{"compound": "alpha-silicon nitride", "experiment": "volume 10.49 Å³/atom (diffraction)", "method": "vdW-DF-C09", "volume per atom [Å^3/atom]": 10.7}
{"compound": "ordered Ge0.5Si0.5O2", "space_group": "F-43m", "system": "at 1.5 GPa", "method": "PET-OMat-S (machine-learned potential)", "volume per atom [Å^3/atom]": 19.0}
{"compound": "trigonal tellurium", "space_group": "P3_121", "experiment": "volume 33.99 Å³/atom (diffraction)", "method": "PBE+D3", "volume per atom [Å^3/atom]": 33.4}
{"compound": "GaBP2", "space_group": "P-4m2", "method": "DFT (PBEsol)", "volume per atom [Å^3/atom]": 15.5}